With PBE0@PBE, we obtain for YTlTe2 (C2/m) (remark: doubtful) a calculated E_g of 1.56 eV.
Calculations on tetragonal InMgI₂Cl (P4/mmm) with DFT (r2SCAN) yield a highest Γ-point phonon frequency of the simulation cell of 358.9 cm^-1.
Calculations on tetragonal Cd₅OS₄ (I4̄m2) with DFT (LDA) yield a calculated E_g of 0.52 eV.
Calculations on cubic magnesium dioxide with DFT (r2SCAN) yield a mean high-frequency relative permittivity of 2.849, an isotropically averaged refractive index n(λ → ∞) of 1.688 and a birefringence (n_e − n_o) of 0.000.
With vdW-DF-cx, we obtain for rhombohedral ZnGeAs₂ (zinc germanium diarsenide) (R3m) a volume per atom of 23.4 Å^3/atom. Experimentally, ZnGeAs2 (I-42d) has a volume of 22.40 Å³/atom (diffraction).
With DFT (LDA), we obtain for TiMnIrSn (F-43m) a lowest optical phonon frequency at Γ (imaginary shown as negative) of 197.5 cm^-1.
Calculations on hexagonal Zn₃SeTe₂ (P6₃mc) with AM05 yield an electron band mass of 0.10 m_0.
With DFT (r2SCAN), we obtain for SrSiN2 (Cmce) a calculated E_g (direct) of 3.218 eV. Experimentally, SrSiN2 (P21/c) has a band gap of 4.2 eV (powder, diffuse reflectance).
With LAK, we obtain for monoclinic GaBAsSb (Cc) (remark: doubtful: it includes the strain energy of another functional's geometry) an E_form of 0.01 eV atom⁻¹.
Calculations on rhombohedral Al₂ZnCa (R3̄m) with DFT (PBEsol) yield a lowest optical phonon frequency at Γ (imaginary shown as negative) of 61.98 cm^-1.
Calculations on MgSe (P42/mnm) with DFT (r2SCAN) yield a total (electronic + ionic) dielectric constant of 6.5.
Calculations on tetragonal Zn₂CdMgO₄ (I4̄2m) with DD-PBE0 yield a calculated E_g (direct) of 2.643 eV.
With DFT (PBEsol), we obtain for monoclinic Nb₂SrSe₆ (C2/m) (remark: doubtful) an electron band mass of 0.99 m_0.
With DFT (PBEsol), we obtain for rhombohedral NaKSe₆At₂ (R3) an electron band mass of 0.39 m_0.
Calculations on orthorhombic AlMoSi (Fdd2) with hybrid DFT (HSE06) yield a lowest optical phonon frequency at Γ (imaginary shown as negative) of 156.9 cm^-1.
Calculations on trigonal Cu₂LaBaGe₂ (P3̄m1) with HSE12+SOC yield an electronic density of states near the Fermi level (within about 0.2 eV) of 0.325 states/eV per atom.
Calculations on rhombohedral Pb₇S₂SeTe₄ (R3m) with DFT (PBEsol) (remark: without LO-TO splitting) yield a highest optical phonon frequency at Γ of 203 cm^-1.
Calculations on C2Cl4S2 (P21/c) (at 6 GPa) with G0W0+BSE yield an E_B of the lowest-lying direct exciton of 1.067 eV and a refractive index at λ = 589 nm from the Bethe–Salpeter equation of 2.159.
Calculations on rhombohedral ZnHgSSe (R3m) with DFT (LDA) yield a calculated E_g of 0.00 eV.
Calculations on MgY2HfO6 (R-3) with PET-OMAD-S+D3(BJ) (machine-learned potential) yield a C44 of 41.02 GPa, a Poisson's ratio (Hill) of 0.261, a polycrystalline longitudinal elastic wave velocity v_l of 5.396 km s⁻¹, a polycrystalline shear wave velocity of 3.067 km s⁻¹ and a Θ_D (elastic) of 442.4 K.
With rMS-RPBEl, we obtain for rhombohedral HgBaS₂ (R3̄m) an electron band mass of 0.46 m_0.
Calculations on trigonal Ag₂CaS₂ (P3̄m1) with DFT (PBEsol) yield a calculated E_g of 0.77 eV.
Calculations on tetragonal MoGaO₄F (P4/nmm) (at 4 GPa) with SevenNet-0 (machine-learned potential) yield a volume per atom of 13.2 Å^3/atom.
With RPA@r2SCAN, we obtain for Ti2ZrRh (P4/mmm) an E_form of -0.38 eV atom⁻¹.